First-principles data

NaAs$_3$O$_4$Cl$_2$ (#1) by r2SCAN+rVV10 => average volume per atom 16.5 Å³/atom
potassium hexafluoroarsenate(V) (KAsF$_6$) (#148) by r2SCAN+rVV10 => average volume per atom 14.5 Å³/atom [experiment: volume = 14.17 Å³/atom (291 K, diffraction)]
BiPbTe$_4$ (#10) by r2SCAN+rVV10 => average volume per atom 33.7 Å³/atom
PbFCl-type strontium fluoride chloride by r2SCAN+D3 => average volume per atom 19.5 Å³/atom [experiment: volume = 19.74 Å³/atom (diffraction)]
YSbBr$_6$ (#5) by HSE06+D3 => average volume per atom 33.0 Å³/atom
NbMoO5Br (Cm) by r2SCAN+rVV10 => average volume per atom 15.3 Å³/atom
Au$_2$Rh$_2$Ac$_3$ (#65) by DFT-r2SCAN => average volume per atom 26.1 Å³/atom
InAc$_3$N (#221) by DFT-PBEsol => average volume per atom 29.4 Å³/atom
LaCN$_2$F (#194) by DFT-r2SCAN => average volume per atom 15.5 Å³/atom
ScAlGe (P4/nmm) by DFT-r2SCAN => average volume per atom 17.9 Å³/atom
Pt$_4$PaTh$_2$ (#2) by DFT-r2SCAN => average volume per atom 22.1 Å³/atom
PdZr$_2$H$_2$ (#139) by DFT-r2SCAN => average volume per atom 12.9 Å³/atom
K3Y(BO3)2 (P-3m1) by DFT-r2SCAN => average volume per atom 15.0 Å³/atom
GeAs$_2$Te$_4$ (#166) by optB86b-vdW => average volume per atom 27.8 Å³/atom
RbIF$_2$ (#12) by r2SCAN+rVV10 => average volume per atom 25.0 Å³/atom
PtSr$_4$Se$_3$ (#221) by r2SCAN+rVV10 => average volume per atom 29.9 Å³/atom
TiThO$_4$ (#88) by r2SCAN+rVV10 => average volume per atom 13.0 Å³/atom
Bi$_2$Sc$_3$CsTe$_2$ (#156) by DFT-PBEsol => average volume per atom 30.2 Å³/atom
Tc$_2$MoGe (#225) by DFT-r2SCAN => average volume per atom 14.4 Å³/atom
CdBaLi$_4$ (#166) by r2SCAN+rVV10 => average volume per atom 28.2 Å³/atom
Pd$_4$Nb$_5$As$_4$ (#87) by DFT-r2SCAN => average volume per atom 16.2 Å³/atom [experiment: volume = 15.89 Å³/atom (diffraction)]
cubic aluminium nitride (#216) by r2SCAN+rVV10 => average volume per atom 10.4 Å³/atom [experiment: AlN (P63mc): volume = 10.43 Å³/atom (diffraction)]
CuNbTi (#107) by r2SCAN+rVV10 => average volume per atom 15.4 Å³/atom
Sn$_2$InCl$_5$ (#41) by r2SCAN+rVV10 => average volume per atom 30.1 Å³/atom